formula; symmetry; case; theory; remark; result; measured
FeCl3; -; sheet; r2SCAN meta-GGA; not the ground state; magnetic moment per atom 1.25 Bohr magnetons per atom; -
PtNi₂; P-3m1; -; LAK; -; theoretical bandgap 0.00 eV; -
CdMnTe2; Cm; -1.5% biaxial strain in the (001) plane; PBEsol0; -; magnetic moment per atom 0.00 Bohr magnetons per atom; -
SnO; P4/nmm; on the lattice of PbO; rev-vdW-DF2; -; "Hill shear modulus 16.76 GPa; isotropic Young's modulus in the Voigt–Reuss–Hill (VRH) scheme 37.85 GPa; c11 54.97 GPa; c12 46.00 GPa; c13 1.32 GPa"; -
MgZn3SSe3; Pm; +2% biaxial strain in the (001) plane; PBEsol+D3(BJ); -; theoretical Eg^dir 1.418 eV; -
wurtzite InN; -; +2% biaxial strain in the (10-10) plane; DFT (PBEsol); without LO-TO splitting; ω_max(Γ) 543 cm-1; InN (F-43m): highest zone-centre phonon 457 cm⁻¹ (film, Raman scattering)
NbWSe3S; -; sheet; DFT (PBEsol); -; DOS near EF (about ±0.2 eV) 0.660 states/eV per atom; -
HfZrO₄; Pc; at 4 GPa; DFT (PBE); -; electron effective mass m* 1.44 m_e; -
LiCdF₃; Pm-3m; -; r2SCAN meta-GGA; -; "νH 0.293; polycrystalline longitudinal elastic wave velocity vl 5.446 km s⁻¹; transverse wave speed cT in a polycrystalline solid 2.946 km s⁻¹; θD from the mean sound velocity 456.6 K"; -
TaNbIr₂; P4/mmm; -; r2SCAN meta-GGA; -; V/N 15.9 A^3/atom; -
TaVNb2O10; P1; -4.5% biaxial strain in the (010) plane; HSEsol; -; theoretical bandgap 2.94 eV; -
PbSrPt₂O₆; P-6m2; -; MACE-MPA-0 (machine-learned potential); -; heat of formation -1.15 eV per atom; -
Ge2TiSnO6; P4mm; -; DFT (PBEsol); -; "mass per unit volume 5.271 g cm⁻³; average distance from each atom to its closest neighbor 1.974 Å; cell parameter a 3.750 Å; c lattice constant 9.136 Å; avg. 1NN shell distance (Ge site) 2.679 Å"; -
PdNi₂; Immm; -; DFT (PBEsol); -; "DOS near EF (about ±0.2 eV) 1.706 states/eV per atom; Fermi velocity averaged over the Fermi surface 2.334 10⁵ m/s; spin polarisation near the Fermi level -81.71 %; largest local magnetic moment (spin contribution) 0.776 Bohr magnetons"; -
HfTi₃O₈; Cm; +1.2% biaxial strain in the (001) plane; DFT (PBEsol); -; V/N 12.6 A^3/atom; -
Ga2AlAs3; P3m1; -1.5% biaxial strain in the (0001) plane; PET-OMAD-S+D3(BJ) (machine-learned potential); without LO-TO splitting; ω_max(Γ) 376 cm-1; -
ZrTiTe₄; -; two-dimensional (2D) nanosheet, +3% biaxial strain in its plane; DFT (PBEsol); -; "strain energy Es 11.65 meV/atom; mean normal membrane stress (tension positive) 1.522 N/m"; -
Mg₅Zn₂O₇; R-3m; -; DFT (PBEsol); -; K0 168 GPa; -
VFeN2; P-4m2; -; DFT (PBE); -; "DOS near EF (about ±0.2 eV) 0.771 states/eV per atom; Fermi velocity averaged over the Fermi surface 2.249 10⁵ m/s; spin polarisation near the Fermi level 1.24 %; largest local magnetic moment (spin contribution) 0.289 Bohr magnetons"; -
2H-AgGaO₂; -; -1.2% biaxial strain in the (0001) plane; PET-MAD-S 1.6+D3(BJ) (machine-learned potential); without LO-TO splitting; ω_max(Γ) 694 cm-1; unstrained AgGaO2 (3-layer polytype, R-3m): highest zone-centre phonon 674 cm⁻¹ (powder, Raman)
LiAuS; Fddd; -; PBE+D3(BJ); without LO-TO splitting; ω_max(Γ) 393 cm-1; -
Li₈PbO₆; R-3; -; PBE0@PBE; -; theoretical bandgap 4.75 eV; -
LaAgO3; Pm-3m; -; r2SCAN meta-GGA; -; ΔE relative to R-3c 169.5 meV/atom; -
Na₅CoSO₂; P4/mmm; -0.5% biaxial strain in the (001) plane; DFT (PBE); -; "largest local magnetic moment (spin contribution) 1.758 Bohr magnetons; strain energy Es 0.259 meV/atom; average of the two in-plane principal stresses (tension taken as positive) -0.352 GPa"; -
AuBiAsF; P3m1; -; revPBE+D3(BJ); doubtful: the cell's symmetry or starting geometry may have kept it from a lower structure; "DOS near EF (about ±0.2 eV) 0.534 states/eV per atom; Fermi velocity averaged over the Fermi surface 5.267 10⁵ m/s"; -
PtFe; R-3m; -; DFT (PBEsol); -; "mass per unit volume 15.33 g cm⁻³; average distance from each atom to its closest neighbor 2.666 Å; cell parameter a 2.691 Å; c lattice constant 13.00 Å; average nearest-neighbor distance at the 12-coordinate Pt site 2.679 Å"; PtFe (P4/mmm): density 15.5 g/cm³ (equiatomic permanent-magnet alloy)
CuScI₃Br; Cm; -; PBE+D3(BJ); -; theoretical bandgap 0.43 eV; -
V2W3; C2/m; +3.6% uniaxial strain along [001]; PET-MAD-S 1.6 (machine-learned potential); -; V/N 15.2 A^3/atom; -
Ca₂HfZrO₆; P4/mmm; -; DFT (PBEsol); -; V/N 13.6 A^3/atom; -
NiFe; Pm-3m; -; DFT (PBEsol); -; magnetic moment per atom 1.70 Bohr magnetons per atom; Fe0.5Ni0.5 (alloy, Fm-3m): saturation moment per atom 1.56 μB (single crystal, 300 K, disordered, volume magnetization)
Mg2SSe; P4/mmm; +1.5% uniaxial strain along [110]; DFT (PBE); -; V/N 20.1 A^3/atom; -
CsCl-type LiPd; Pm-3m; -; DFT-LDA; -; "DOS near EF (about ±0.2 eV) 0.325 states/eV per atom; Fermi velocity averaged over the Fermi surface 7.735 10⁵ m/s; Hill shear modulus 38.21 GPa; isotropic Young's modulus in the Voigt–Reuss–Hill (VRH) scheme 101.8 GPa; c11 132.8 GPa; c12 85.59 GPa"; -